Calculated properties

## CoPt in Amm2
r²SCAN results
ΔE$_{f}$: -0.10 eV atom⁻¹
observed: CoPt (P4/mmm): formation enthalpy -25 kJ/mol (thermochemical compilation)

## Pb2Hg2SeTe3 in Cm
PBEsol results
remark: doubtful: it relaxed to a cell whose proportions differ from the given one's by over 8%
ΔE$_{f}$: -0.22 eV atom⁻¹

## Zr$_{6}$N$_{6}$TeS$_{2}$ in P-31m
AM05 results
ΔE$_{f}$: -1.78 eV atom⁻¹

## La$_{2}$NAs in P4/mmm
r²SCAN results
ΔE$_{f}$: -1.33 eV atom⁻¹

## Sc$_{3}$RuIr$_{2}$In$_{3}$ in P-62m
PBEsol results
ΔE$_{f}$: -0.58 eV atom⁻¹

## Ge$_{3}$SeS$_{5}$ in R3
rev-vdW-DF2 results
ΔE$_{f}$: -0.29 eV atom⁻¹

## Ba$_{2}$SnO$_{4}$ in Fddd
PBEsol results
ΔE$_{f}$: -2.31 eV atom⁻¹

## VTe$_{2}$ in P6$_{3}$mc
MS-PBEl results
remark: doubtful: it includes the strain energy of another functional's geometry
ΔE$_{f}$: -0.37 eV atom⁻¹

## Ti2Ni3 in Cmcm
PBEsol results
ΔE$_{f}$: -0.44 eV atom⁻¹

## K$_{2}$PbF$_{2}$I$_{4}$ in I4/mmm
SevenNet-l3i5 (machine-learned potential) results
ΔE$_{f}$: -1.38 eV atom⁻¹

## tetragonal MnRh$_{2}$Sb
SevenNet-0 (machine-learned potential) results
remark: doubtful: it relaxed to a cell whose proportions differ from the given one's by over 8%
ΔE$_{f}$: -0.38 eV atom⁻¹

## Ti$_{2}$Pd$_{2}$Co$_{2}$ZnAl in P-4m2
HSE06 results
remark: doubtful: it includes the strain energy of another functional's geometry
ΔE$_{f}$: -0.47 eV atom⁻¹

## NbMn2Te6 in C2/m
HSE06 results
remark: doubtful: it includes the strain energy of another functional's geometry
ΔE$_{f}$: -0.31 eV atom⁻¹

## In$_{2}$BiSe in R-3m
rMS-RPBEl results
ΔE$_{f}$: -0.11 eV atom⁻¹

## Re$_{3}$S$_{5}$Se in P3m1
SevenNet-l3i5 (machine-learned potential) results
remark: doubtful: it includes the strain energy of another functional's geometry
ΔE$_{f}$: -0.25 eV atom⁻¹

## Sc$_{3}$Zn$_{4}$Si$_{4}$ in Immm
r²SCAN results
ΔE$_{f}$: -0.41 eV atom⁻¹

## Ti$_{2}$AuAg in Pmm2
PBEsol results
ΔE$_{f}$: -0.20 eV atom⁻¹

## Ag$_{7}$Si$_{2}$ in P-3m1
r²SCAN results
ΔE$_{f}$: 0.21 eV atom⁻¹

## Cu7Cd in Fm-3m
r²SCAN results
ΔE$_{f}$: 0.07 eV atom⁻¹

## Zn$_{2}$Ga$_{3}$AlO$_{8}$ in R-3m
r²SCAN results
ΔE$_{f}$: -2.26 eV atom⁻¹

## La4Au3Li in Pmm2
PBEsol results
ΔE$_{f}$: -0.55 eV atom⁻¹

## BeCd$_{3}$Te$_{3}$S in R3m
LDA results
remark: doubtful: it includes the strain energy of another functional's geometry
ΔE$_{f}$: -0.39 eV atom⁻¹

## ZrSnS$_{4}$ in P-4m2
PBEsol results
ΔE$_{f}$: -0.97 eV atom⁻¹

## TiCuFeAl in F-43m
HSE06 results
ΔE$_{f}$: 0.00 eV atom⁻¹